Computed values

Q: What does OFR2 give for Sr$_2$Zn$_4$GeSi$_3$ (space group P$\bar{4}$m2, no. 115) (biaxially strained by +1% in the (001) plane)?
A: The atomic volume is 19.3 Å^3/atom.

Task: estimate the PET-OMat-S (machine-learned potential) result for Ni$_3$Sb (space group P6$_3$/mmc, no. 194) (5 GPa).
Answer: atomic volume 12.5 Å^3/atom
Measurements on Ni3Sb (Pmmn) at ambient pressure find a volume of 13.02 Å³/atom (diffraction).

Q: What does PBEsol+D3 give for CuZn5O6 (space group P3m1) (remark: doubtful: it includes the strain energy of another functional's geometry)?
A: The E$_f$ is -1.27 eV per atom.

Task: estimate the HSE06 result for Ta$_5$Mn$_4$Ir (space group P4/mmm, no. 123) (+2.4% strain along [110], no Poisson relaxation).
Answer: electronic density of states near the Fermi level (within about 0.2 eV) 0.424 states/eV per atom